Relaxed structures from a DFT study of interstitial Mn in SrBi2Ta2O9 (Cmc21)

They can include metastable forms and reference structures, such as a clean host or a free molecule. Learned potentials proposed many of the starting structures, and made any amorphous part.

A periodic cell (16 Bi, 1 Mn, 72 O, 8 Sr and 16 Ta atoms, charge +1, net moment 4 μB), relaxed in DD-RSH-CAM with forces of up to 0.12 eV/Å left:
113
Lattice="0 0 -11.1166 0 11.1055 -5.5583 12.5713 -2.7764 0" pbc="T T T"
O 10.492 8.331 -15.492
O 1.724 8.332 -15.448
O 6.241 8.579 -15.171
O 8.711 4.521 -14.146
O 0.032 6.701 -14.088
O 3.946 7.327 -14.107
Ta 10.569 4.167 -14.019
Ta 2.154 6.935 -14.019
Sr 0.021 9.713 -13.982
Bi 5.064 9.469 -13.524
Bi 5.039 4.001 -13.418
Bi 7.638 6.709 -13.44
O 10.565 2.72 -12.729
O 1.69 2.769 -12.684
O 2.117 5.517 -12.701
O 10.908 5.504 -12.666
O 1.723 8.305 -12.676
O 10.528 8.278 -12.718
O 6.363 5.402 -12.368
O 6.291 8.159 -12.423
O 6.294 2.701 -12.31
O 3.932 3.755 -11.401
O 8.698 6.545 -11.416
O 8.712 1.165 -11.318
O 0.052 4.39 -11.316
Sr 0.024 6.922 -11.277
O 12.563 7.143 -11.338
Ta 2.086 9.687 -11.259
Sr 0.02 1.376 -11.248
Ta 10.569 1.38 -11.231
Ta 2.102 4.136 -11.248
Ta 10.53 6.916 -11.234
O 3.911 9.353 -11.25
Bi 5.044 1.558 -10.658
Bi 7.531 4.315 -10.67
Bi 5.179 7.165 -10.693
Bi 7.612 -1.124 -10.594
O 2.107 -0.01 -9.915
O 10.908 0.006 -9.894
O 1.709 2.776 -9.902
O 10.599 2.803 -9.931
O 2.14 5.557 -9.919
O 10.89 5.551 -9.883
O 1.655 8.33 -9.905
O 10.532 8.334 -9.925
O 6.466 8.48 -9.752
O 6.251 2.913 -9.567
O 6.37 5.674 -9.569
O 6.33 0.169 -9.531
O 0.028 1.138 -8.571
O 3.918 1.742 -8.627
O 0.048 6.664 -8.571
O 3.876 7.445 -8.57
Ta 10.538 -1.394 -8.455
O 8.71 -0.997 -8.544
Ta 2.089 1.394 -8.455
Sr 0.019 4.137 -8.459
Ta 10.537 4.153 -8.461
O 8.692 4.413 -8.54
Ta 1.999 6.905 -8.476
Sr 0 9.747 -8.49
Bi 4.012 9.568 -8.203
Mn 6.714 9.546 -8.05
Bi 7.561 1.254 -7.921
Bi 5.041 3.923 -7.85
Bi 7.712 6.547 -7.859
O 2.077 -0.04 -7.15
O 10.599 2.718 -7.166
O 2.083 5.508 -7.151
O 10.947 -0.06 -7.104
O 1.711 2.738 -7.112
O 10.958 5.499 -7.124
O 1.626 8.283 -7.124
O 10.547 8.254 -7.145
O 6.398 -0.196 -6.845
O 6.23 2.544 -6.783
O 6.384 5.308 -6.79
O 6.617 8.031 -6.685
O 3.826 9.362 -6.065
O 8.714 1.035 -5.904
O 3.923 3.783 -5.819
O 8.756 6.381 -5.808
Sr 0.022 1.353 -5.669
Ta 10.55 1.364 -5.689
Ta 2.108 4.143 -5.677
O 0.026 4.358 -5.741
Sr 0.025 6.881 -5.657
Ta 10.541 6.901 -5.672
O 0.016 9.932 -5.73
Ta 1.994 9.695 -5.646
Bi 7.667 -1.132 -5.362
Bi 5.259 7.139 -5.281
Bi 5.138 1.508 -5.033
Bi 7.613 4.31 -5.049
O 1.997 0.029 -4.376
O 10.535 2.794 -4.387
O 2.093 5.567 -4.364
O 10.842 0.002 -4.328
O 1.71 2.793 -4.328
O 10.957 5.557 -4.323
O 6.554 0.163 -4.08
O 6.422 5.745 -4.067
O 6.254 2.934 -3.95
O 12.555 -1.591 -2.987
O 3.909 1.656 -2.996
Ta 10.526 -1.396 -2.889
O 8.681 -1.114 -2.941
Ta 2.059 1.418 -2.912
Sr 0.016 4.175 -2.91
Bi 7.653 1.382 -2.211
O 1.963 0.004 -1.57
O 10.892 -0.038 -1.534
O 6.511 -0.029 -1.185

A periodic cell (16 Bi, 72 O, 8 Sr and 16 Ta atoms), relaxed in DD-RSH-CAM with forces of up to 0.14 eV/Å left:
112
Lattice="0 0 -11.1166 0 11.1055 -5.5583 12.5713 -2.7764 0" pbc="T T T"
O 1.676 8.362 -15.455
O 10.512 8.367 -15.503
O 6.243 8.489 -15.106
O 8.672 4.533 -14.157
O 12.56 3.951 -14.111
O 3.887 7.301 -14.141
Ta 10.507 4.187 -14.025
Ta 2.056 6.966 -14.025
Sr 12.566 6.968 -14.022
Bi 5.018 3.988 -13.38
Bi 7.526 6.756 -13.399
Bi 5.014 9.531 -13.379
O 10.515 2.75 -12.725
O 1.675 2.755 -12.674
O 2.038 5.521 -12.728
O 10.882 5.536 -12.672
O 1.67 8.306 -12.674
O 10.516 8.301 -12.725
O 6.222 2.608 -12.328
O 6.324 5.393 -12.332
O 6.225 8.158 -12.328
O 8.671 1.04 -11.375
O 3.886 3.827 -11.386
O 8.668 6.6 -11.371
O 3.885 9.373 -11.388
O 12.567 1.621 -11.325
O 12.57 7.172 -11.327
Sr 12.564 -1.39 -11.241
Ta 10.5 1.388 -11.248
Ta 2.051 4.169 -11.245
Sr 12.563 4.155 -11.246
Ta 10.497 6.941 -11.248
Ta 2.049 9.719 -11.247
Bi 7.546 -1.204 -10.591
Bi 5.046 1.566 -10.625
Bi 7.534 4.354 -10.607
Bi 5.029 7.128 -10.613
O 2.048 0.042 -9.944
O 10.881 0.033 -9.899
O 1.68 2.808 -9.896
O 10.507 2.818 -9.945
O 2.054 5.596 -9.942
O 10.884 5.585 -9.898
O 1.679 8.361 -9.897
O 10.515 8.372 -9.943
O 6.335 0.175 -9.555
O 6.235 2.95 -9.555
O 6.326 5.725 -9.553
O 6.23 8.499 -9.557
O 12.557 -1.604 -8.558
O 8.67 -1.037 -8.606
O 3.892 1.75 -8.58
O 12.562 3.945 -8.561
O 8.67 4.531 -8.6
O 3.886 7.31 -8.585
Ta 10.51 -1.366 -8.467
Ta 2.064 1.414 -8.468
Sr 12.565 1.417 -8.468
Ta 10.507 4.185 -8.466
Ta 2.055 6.965 -8.463
Sr 12.561 6.966 -8.468
Bi 7.532 1.211 -7.817
Bi 5.024 3.974 -7.832
Bi 7.533 6.755 -7.83
Bi 5.015 9.534 -7.819
O 2.039 -0.031 -7.173
O 10.515 2.748 -7.167
O 2.04 5.523 -7.168
O 10.516 8.3 -7.167
O 10.876 -0.02 -7.116
O 1.668 2.754 -7.117
O 10.888 5.533 -7.118
O 1.667 8.308 -7.114
O 6.33 -0.175 -6.774
O 6.23 2.613 -6.771
O 6.325 5.39 -6.768
O 6.221 8.156 -6.771
O 8.668 1.05 -5.813
O 12.56 1.618 -5.778
O 3.882 3.811 -5.817
O 8.674 6.593 -5.821
O 3.886 9.365 -5.826
O -0.001 9.957 -5.775
Sr 12.564 -1.397 -5.687
Ta 10.501 1.389 -5.685
Ta 2.049 4.164 -5.687
Sr 12.563 4.154 -5.685
Ta 10.503 6.938 -5.687
Ta 2.051 9.719 -5.688
Bi 7.521 -1.203 -5.054
Bi 7.533 4.349 -5.052
Bi 5.033 7.129 -5.058
Bi 5.016 1.584 -5.038
O 2.051 0.043 -4.389
O 10.512 2.818 -4.383
O 2.039 5.592 -4.385
O 10.883 0.03 -4.338
O 1.67 2.808 -4.339
O 10.888 5.586 -4.34
O 6.323 0.173 -3.994
O 6.234 2.949 -3.99
O 6.334 5.729 -3.996
O 12.569 -1.608 -2.99
O 8.667 -1.024 -3.03
O 3.888 1.755 -3.045
Ta 10.5 -1.367 -2.908
Ta 2.049 1.411 -2.905
Sr 12.564 1.421 -2.904
Bi 7.524 1.198 -2.279
O 2.053 -0.032 -1.614
O 10.887 -0.02 -1.557
O 6.309 -0.151 -1.206

A periodic cell (16 Bi, 1 Mn, 72 O, 8 Sr and 16 Ta atoms, charge +7, net moment 2 μB), relaxed in HSE06 with forces of up to 0.12 eV/Å left:
113
Lattice="0 0 -11.1166 0 11.1055 -5.5583 12.5713 -2.7764 0" pbc="T T T"
O 10.53 8.39 -15.46
O 1.726 8.332 -15.421
O 6.178 8.537 -15.108
O 12.546 3.904 -14.166
O 3.968 7.276 -14.165
Ta 10.624 4.133 -14.034
O 8.597 4.393 -13.978
Sr 12.551 6.928 -14.021
Ta 2.126 6.959 -14.003
Bi 7.439 7.07 -13.793
Bi 4.949 9.638 -13.519
Bi 4.94 4.038 -13.411
O 10.477 2.696 -12.713
O 2.039 5.501 -12.724
O 1.679 8.271 -12.656
O 10.594 8.298 -12.722
O 1.698 2.721 -12.64
O 10.898 5.445 -12.642
O 6.398 5.477 -12.641
O 6.225 8.261 -12.404
O 6.338 2.715 -12.259
Bi 8.067 4.496 -11.789
O 8.693 6.585 -11.698
O 3.941 3.859 -11.44
O 8.645 0.965 -11.335
O 12.567 1.583 -11.271
Ta 10.517 6.962 -11.26
O 3.922 9.216 -11.322
Sr 0.006 1.365 -11.228
Ta 10.508 1.376 -11.203
Ta 2.093 4.16 -11.217
Sr 0.017 6.91 -11.218
O 12.558 7.11 -11.241
Ta 2.046 9.688 -11.211
Bi 5.072 1.461 -10.963
Bi 4.957 7.307 -10.796
Bi 7.556 -1.067 -10.69
O 6.879 5.716 -10.001
O 2.175 0.034 -9.91
O 10.875 0.003 -9.852
O 1.788 2.786 -9.861
O 10.45 2.797 -9.919
O 10.664 5.544 -9.872
O 2.077 5.594 -9.912
O 1.674 8.32 -9.863
O 10.406 8.335 -9.94
O 6.275 0.265 -9.59
O 6.266 8.468 -9.621
O 6.089 3.234 -9.245
Mn 6.966 4.647 -8.812
O 3.943 7.405 -8.56
O 8.604 -0.999 -8.506
O 0.045 1.169 -8.53
O 12.491 3.966 -8.528
Sr 0.014 4.174 -8.478
Ta 10.464 -1.353 -8.448
Ta 1.952 1.36 -8.45
O 3.961 1.735 -8.381
Ta 10.593 4.165 -8.449
Sr 12.568 6.94 -8.432
Ta 2.14 6.969 -8.448
O 8.501 4.285 -8.329
Bi 7.944 7.644 -7.92
Bi 4.912 9.519 -7.924
Bi 7.634 1.139 -7.847
O 5.914 5.142 -7.557
Bi 4.769 3.348 -7.517
O 10.512 2.676 -7.161
O 2.013 5.504 -7.162
O 10.668 8.231 -7.19
O 2.062 -0.089 -7.139
O 10.916 -0.045 -7.083
O 1.73 2.747 -7.08
O 10.784 5.499 -7.066
O 1.676 8.281 -7.091
O 6.314 -0.196 -6.789
O 6.294 8.337 -6.814
O 6.314 2.505 -6.538
O 8.615 6.986 -5.91
O 8.617 0.958 -5.845
O 3.934 3.881 -5.784
O 3.924 9.332 -5.844
Sr 12.569 -1.412 -5.655
Ta 10.446 1.369 -5.693
O 12.561 1.577 -5.652
Ta 1.934 4.185 -5.651
Sr 12.565 4.187 -5.683
Ta 10.477 6.964 -5.66
Ta 2.049 9.694 -5.66
O 0.008 9.888 -5.652
Bi 7.527 -1.27 -5.283
Bi 4.931 7.21 -5.158
Bi 7.603 4.194 -4.871
Bi 5.064 1.379 -4.837
O 2.144 0.011 -4.362
O 10.39 2.796 -4.395
O 2.099 5.591 -4.373
O 10.743 -0.005 -4.294
O 1.791 2.787 -4.3
O 10.705 5.557 -4.317
O 6.353 5.756 -4.234
O 6.427 0.044 -3.953
O 6.333 2.829 -3.829
O 0.003 1.167 -3.043
Ta 10.581 -1.366 -2.882
Ta 2.097 1.392 -2.863
O 3.987 1.657 -2.85
Sr 0.025 4.141 -2.85
O 8.607 -1.409 -2.677
Bi 7.589 1.198 -2.302
O 2.01 -0.065 -1.584
O 10.877 -0.052 -1.53
O 6.177 0.021 -1.165

A periodic cell (16 Bi, 1 Mn, 72 O, 8 Sr and 16 Ta atoms, charge +4, net moment 3 μB), relaxed in HSE06 with forces of up to 0.16 eV/Å left:
113
Lattice="0 0 -11.1166 0 11.1055 -5.5583 12.5713 -2.7764 0" pbc="T T T"
O 10.442 8.414 -15.491
O 1.683 8.393 -15.42
O 6.321 8.334 -15.051
O 8.615 4.496 -14.182
O 12.564 3.993 -14.069
O 3.924 7.341 -14.149
Ta 10.473 4.209 -14.012
Ta 2.08 6.989 -13.992
Sr 0.009 9.748 -14.009
Bi 7.398 6.656 -13.539
Bi 5.058 9.501 -13.485
O 10.497 2.763 -12.686
O 2.069 5.55 -12.702
O 10.778 5.557 -12.662
O 10.498 8.314 -12.731
O 1.851 2.79 -12.621
O 1.715 8.338 -12.618
O 6.005 5.367 -12.498
O 5.854 2.787 -12.419
O 6.274 8.181 -12.291
O 8.653 0.979 -11.377
O 0.061 4.423 -11.257
O 8.609 6.639 -11.283
Ta 10.539 7.077 -11.27
O 3.965 9.48 -11.307
Sr 0.061 1.419 -11.211
Ta 10.455 1.401 -11.231
Ta 2.037 4.226 -11.199
Sr 12.561 4.215 -11.231
O 12.49 7.108 -11.201
Ta 2.133 9.721 -11.214
O 3.992 4.135 -11.145
Mn 5.751 4.099 -11.144
Bi 7.559 -1.296 -10.663
Bi 5.038 7.144 -10.708
Bi 4.885 1.196 -10.61
Bi 8.537 4.626 -10.591
O 10.621 5.483 -9.981
O 2.078 0.058 -9.942
O 10.905 0.078 -9.861
O 6.038 2.848 -9.859
O 10.376 2.844 -9.929
O 6.258 5.419 -9.923
O 2.039 5.663 -9.896
O 10.459 8.429 -9.913
O 1.785 2.834 -9.85
O 1.746 8.393 -9.841
O 6.25 -0.017 -9.526
O 6.293 8.401 -9.53
O 8.658 -0.967 -8.552
O 0 1.186 -8.564
O 12.523 4.005 -8.584
Ta 10.52 -1.296 -8.473
O 3.948 1.545 -8.534
O 8.661 4.568 -8.505
O 3.968 7.3 -8.452
Ta 2.073 1.398 -8.432
Sr 0.054 4.195 -8.425
Ta 2.14 6.993 -8.434
Sr 0.027 9.781 -8.436
Ta 10.613 4.164 -8.334
Bi 7.667 1.134 -7.862
Bi 5.025 9.486 -7.887
Bi 5.02 3.947 -7.84
Bi 7.597 6.773 -7.756
O 10.455 8.297 -7.172
O 1.955 -0.039 -7.12
O 10.91 -0.024 -7.075
O 10.52 2.722 -7.142
O 1.74 2.759 -7.083
O 2.013 5.546 -7.146
O 10.905 5.552 -7.078
O 1.657 8.322 -7.078
O 6.288 2.589 -6.834
O 6.29 5.403 -6.824
O 6.373 -0.178 -6.749
O 6.305 8.225 -6.698
O 8.673 1.041 -5.862
O 3.94 3.878 -5.814
O 8.641 6.609 -5.846
O 3.934 9.366 -5.763
Ta 2.084 4.186 -5.664
O 0.003 4.396 -5.741
O 12.543 7.224 -5.739
Ta 2.082 9.715 -5.67
Sr 0.053 1.413 -5.647
Ta 10.529 1.368 -5.625
Sr 0.035 6.936 -5.599
Ta 10.524 6.985 -5.642
Bi 5.093 1.344 -5.275
Bi 7.565 4.258 -5.162
Bi 7.551 -1.328 -5.136
Bi 4.983 7.109 -5.123
O 2.004 0.069 -4.373
O 10.497 2.828 -4.369
O 2.086 5.627 -4.359
O 10.887 0.039 -4.291
O 1.703 2.855 -4.291
O 10.85 5.61 -4.318
O 6.231 2.842 -4.131
O 6.249 5.576 -4.071
O 6.334 0.06 -4.027
O 3.933 1.711 -3.158
O 8.656 -0.865 -2.905
O 0.003 1.217 -2.911
Ta 2.092 1.412 -2.895
Bi 4.818 3.859 -2.879
Sr 0.033 4.224 -2.868
Ta 10.517 -1.33 -2.839
Bi 7.57 1.05 -2.356
O 2.101 -0.031 -1.601
O 10.934 0.01 -1.499
O 6.282 -0.132 -1.171

A periodic cell (16 Bi, 1 Mn, 72 O, 8 Sr and 16 Ta atoms, charge +6, atomic moments summing to 1 μB), relaxed in r2SCAN with forces of up to 0.14 eV/Å left:
113
Lattice="0 0 -11.1166 0 11.1055 -5.5583 12.5713 -2.7764 0" pbc="T T T"
O 10.485 8.375 -15.459
O 1.679 8.356 -15.391
O 6.221 8.527 -15.088
O 12.553 3.91 -14.085
O 8.591 4.49 -14.104
O 3.948 7.345 -14.146
Ta 10.513 4.143 -13.997
Sr 12.527 6.915 -13.985
Ta 2.086 6.964 -13.972
Bi 4.973 4.055 -13.575
Bi 7.49 6.997 -13.64
Bi 4.967 9.656 -13.527
O 10.452 2.69 -12.706
O 2.087 5.47 -12.738
O 10.552 8.246 -12.715
O 1.718 2.688 -12.61
O 10.86 5.463 -12.602
O 1.678 8.259 -12.604
O 6.293 5.518 -12.459
O 6.352 2.757 -12.429
O 6.251 8.312 -12.344
O 8.604 6.62 -11.514
O 8.601 1.001 -11.374
O 3.974 3.801 -11.414
Bi 7.771 4.364 -11.411
O 12.567 1.578 -11.269
O 3.937 9.177 -11.27
Sr 12.554 -1.415 -11.207
Ta 10.462 1.34 -11.214
Ta 2.112 4.131 -11.23
Sr 0.006 6.885 -11.232
Ta 10.451 6.919 -11.231
O 12.57 7.101 -11.21
Ta 2.058 9.664 -11.182
Bi 7.51 -1.15 -10.801
Bi 5.111 1.654 -10.805
Bi 5 7.247 -10.789
O 2.105 0.036 -9.968
O 10.423 2.797 -9.917
O 2.143 5.6 -9.929
O 10.433 8.355 -9.927
O 10.83 0.002 -9.825
O 1.79 2.806 -9.843
O 6.533 3.179 -9.79
O 10.664 5.529 -9.816
O 1.691 8.329 -9.806
O 6.293 0.18 -9.554
O 6.931 5.531 -9.603
O 6.325 8.386 -9.515
O 3.968 1.721 -8.556
O 0.047 1.185 -8.484
Ta 2.04 1.279 -8.472
O 12.563 3.885 -8.531
O 4.011 7.323 -8.541
Ta 10.453 -1.386 -8.426
O 8.586 -1.012 -8.422
Sr 0.036 4.079 -8.438
Ta 10.689 4.09 -8.435
Mn 6.998 4.24 -8.39
Ta 2.2 6.944 -8.446
Sr 12.531 6.925 -8.42
O 8.576 4.001 -8.119
Bi 7.638 1.036 -7.968
Bi 7.7 7.265 -7.968
Bi 4.073 3.794 -7.891
Bi 4.963 9.617 -7.931
O 6.216 3.028 -7.359
O 2.119 -0.14 -7.164
O 2.178 5.43 -7.19
O 6.502 5.469 -7.241
O 10.448 8.228 -7.171
O 10.584 2.635 -7.14
O 1.878 2.757 -7.121
O 10.804 5.462 -7.059
O 1.681 8.21 -7.052
O 10.879 -0.079 -7.038
O 6.255 -0.049 -6.753
O 6.324 8.357 -6.746
O 8.594 0.995 -5.759
O 3.939 3.75 -5.759
O 8.578 6.642 -5.762
O 12.557 7.14 -5.753
O 3.935 9.3 -5.768
Ta 10.441 1.335 -5.652
O 0.043 4.345 -5.724
Ta 10.451 6.922 -5.651
Ta 2.053 9.644 -5.68
Sr 12.565 -1.443 -5.639
Sr 12.545 4.14 -5.608
Ta 1.987 4.158 -5.559
Bi 7.525 -1.199 -5.202
Bi 4.904 7.225 -5.113
Bi 4.925 1.522 -4.995
Bi 7.625 4.409 -5.01
O 2.162 0.056 -4.409
O 10.464 2.798 -4.375
O 2.13 5.637 -4.38
O 10.862 0.003 -4.274
O 1.706 2.792 -4.26
O 10.815 5.566 -4.289
O 6.309 2.87 -4.048
O 6.257 5.72 -4.049
O 6.221 0.037 -3.945
O 0.022 1.106 -2.954
O 3.962 1.734 -3.016
Ta 10.456 -1.39 -2.882
O 8.572 -1.116 -2.925
Ta 2.054 1.35 -2.85
Sr 12.544 1.362 -2.814
Bi 7.572 1.184 -2.446
O 2.137 -0.142 -1.635
O 10.858 -0.08 -1.498
O 6.211 -0.007 -1.184
